Mg<sub>2</sub>ZnV<sub>2</sub>O<sub>8</sub> [C2/m, monoclinic] / hybrid DFT (HSE06) / mean distance from Mg to its 6 nearest neighbours: 2.103 Å / mean distance from Zn to its 6 nearest neighbours: 2.119 Å
CaYPt<sub>4</sub>Sn<sub>2</sub>(11-20) slab [P-6m2, hexagonal], 9.0 Å thick / HISS / calculated band gap: 0.00 eV
CoNi<sub>3</sub>Cu<sub>4</sub> [P4mm, tetragonal], neutral copper-on-cobalt antisite defect (Cu<sub>Co</sub>), 32-atom simulation cell, with respect to the elemental phases / MACE-MPA-0 (machine-learned potential) / formation energy: -0.19 eV
BaAuIn2Si [I4mm] / DFT (r2SCAN) / volume: 25.2 Å³/atom
Co(111) slab [Fm-3m, cubic], 4.0 Å thick / DFT (LDA) (remark: doubtful) / net magnetic moment: 1.66 μB/atom
Rb4SSe [P4/mmm], (101) surface, 4.5 Å film / HISS / electron affinity: 0.98 eV
CaWO<sub>4</sub> [P2/c, monoclinic], neutral tungsten vacancy (V<sub>W</sub>), supercell size: 24 atoms / hybrid DFT (HSE06) / mean outward shift of the defect site's first shell of neighbours: -0.308 Å / largest shift of a host atom: 1.203 Å
Au<sub>8</sub>Cu [I4/mmm, tetragonal], neutral oxygen at an interstitial site (O<sub>i</sub>), copper-rich, 27 atoms/cell / SevenNet-l3i5 (machine-learned potential) / formation energy: 0.44 eV
RuPtNi<sub>2</sub>(110) slab [P4/mmm, tetragonal], 7.4 Å thick / hybrid DFT (HSE06) / work function: 4.95 eV
Sr<sub>4</sub>Au<sub>2</sub>N(100) slab [I4/mmm, tetragonal], 7.6 Å thick / DFT-PBEsol / surface energy: 0.51 J/m2
Mg<sub>3</sub>ZnAl<sub>3</sub>Ge<sub>2</sub> [P31m, trigonal], neutral aluminum vacancy (V<sub>Al</sub>), 27-atom simulation cell, with respect to the elemental phases / r2SCAN+SOC (remark: doubtful: it includes the strain energy of another functional's geometry) / formation energy: 0.33 eV
SrCuSi<sub>3</sub> [I4mm, tetragonal], substitutional arsenic on the silicon site (As<sub>Si</sub>) (5-fold site), 1-in-27 replacement / vdW-DF2 / substitution energy: -0.17 eV
L12 VIr<sub>3</sub>, substitutional cobalt on the iridium site (Co<sub>Ir</sub>), 1-in-24 replacement / hybrid DFT (HSE06) / density of states within about 0.4 eV of the Fermi level: 0.355 states/eV per atom
β-MgMoO<sub>4</sub> [C2/m, monoclinic], substitutional cadmium on the molybdenum site (Cd<sub>Mo</sub>) (site 1 of 2), 1-in-4 replacement / sX-LDA / calculated widest gap near the Fermi level: 2.971 eV / calculated gap between filled and empty levels: 2.971 eV; vs experimental value: undoped MgMoO4 (C2/m): band gap 4.97 eV (single crystal, optical absorption edge)
zinc-blende CdS [F-43m, cubic], substitutional tungsten on the cadmium site (W<sub>Cd</sub>), 1-in-16 replacement / hybrid DFT (HSE06) (remark: doubtful: the run may have ended in a false, metastable or unconverged electronic or spin state) / calculated widest gap near the Fermi level: 2.109 eV / calculated gap between filled and empty levels: 0.000 eV / net spin moment of the cell: 0.250 μB / largest spin moment on one atom: 0.190 μB; vs experimental value: undoped CdS (sphalerite, F-43m): band gap 2.42 eV (298 K)
Tl<sub>4</sub>InI<sub>5</sub>, (010)-oriented slab, ≈10 Å thick, In → Au substitution at the outermost In sites / DFT (LDA) / electron affinity: 4.02 eV
BaAu<sub>3</sub>Ge [C2/m, monoclinic] / SG4 / density of states within about 0.4 eV of the Fermi level: 0.386 states/eV per atom
Ga<sub>3</sub>Al<sub>2</sub>P<sub>5</sub>(010) slab [Imm2, orthorhombic], 9.6 Å thick / DFT (r2SCAN) / calculated band gap: 1.30 eV
NbPd2 [I4/mmm], (110) surface, 7.1 Å film / SCAN+rVV10 / work function: 4.75 eV
HfZrMn<sub>2</sub>Rh<sub>2</sub>Ge<sub>2</sub> [P-4m2, tetragonal] / DFT-PBEsol / volume: 14.3 Å³/atom
Li<sub>2</sub>CaBr<sub>4</sub>(010) slab [C2/m, monoclinic], 8.5 Å thick / HISS (remark: doubtful: it includes the strain energy of another functional's geometry) / surface energy: 0.26 J/m2
WGe<sub>2</sub>, (101)-oriented slab, ≈12 Å thick, Ge → As substitution at the outermost Ge sites / DFT-PBEsol / mean distance to the nearest neighbour: 2.636 Å / height between the outermost atoms: 11.31 Å / distance from a replaced site to the nearest atom of the rest of the film: 2.604 Å
As2SSe2 [R-3m], neutral As-on-S antisite, 35-atom cell, from the pure elements / HSE06+D3(BJ) (remark: doubtful: it includes the strain energy of another functional's geometry) / formation energy: 1.00 eV
Nb<sub>5</sub>Mo<sub>4</sub>Cu [P4/mmm, tetragonal], neutral copper-on-molybdenum antisite defect (Cu<sub>Mo</sub>) (8-fold site), supercell size: 40 atoms / BEEF-vdW / density of states within about 0.4 eV of the Fermi level: 0.820 states/eV per atom
Pt<sub>2</sub>AuZn<sub>6</sub>(010) slab [C2/m, monoclinic], 7.6 Å thick / SG4 / work function: 4.40 eV
pyrochlore Mn<sub>2</sub>Sb<sub>2</sub>O<sub>7</sub> / hybrid DFT (HSE06) (remark: not the ground state) / calculated widest gap near the Fermi level: 1.417 eV / calculated gap between filled and empty levels: 1.417 eV / largest spin moment on one atom: 4.507 μB
Ti<sub>3</sub>S<sub>4</sub>Se<sub>2</sub> [P3m1, trigonal], substitutional tellurium on the selenium site (Te<sub>Se</sub>) (site 2 of 2), 1-in-8 replacement / r2SCAN+D3(BJ) / substitution energy: 0.71 eV
PbSnS2 [P-1], neutral S-on-Sn antisite, 32-atom cell / sX-LDA (remark: doubtful: the cells may differ in a second way, such as a distortion that only some of them made, so their differences needn't come from the stated change) / calculated widest gap near the Fermi level: 0.326 eV / calculated gap between filled and empty levels: 0.326 eV; vs experimental value: undoped PbSnS2 (Pnma): optical gap 1.05 eV
L12 VCo<sub>3</sub> / BLYP / density of states within about 0.4 eV of the Fermi level: 0.986 states/eV per atom
Ga3N2P [Cmc21], (110) surface, 10.2 Å film / hybrid DFT (HSE06) / surface energy: 1.03 J/m2
Pd3Au2Al [Cmmm], (010) surface, 12.4 Å film / DFT (r2SCAN) / work function: 4.91 eV
SnPtSSe<sub>3</sub> [Cm, monoclinic], freestanding sheet, layer count 2 / HSE06+D3 (remark: doubtful) / ionization energy: 6.27 eV